DFT results

With r²SCAN+rVV10, we obtain for GeSb<sub>6</sub>S<sub>10</sub> (#166) (-1.5% biaxial strain in the (0001) plane) a volume of 23 Å³ per atom. Calculations on hexagonal mercuric oxide (+0.75% biaxial strain in the (10-10) plane) with vdW-DF-C09 yield a volume of 15 Å³ per atom. In the lab, unstrained HgO (Imm2) shows a volume of 16.13 Å³/atom (diffraction).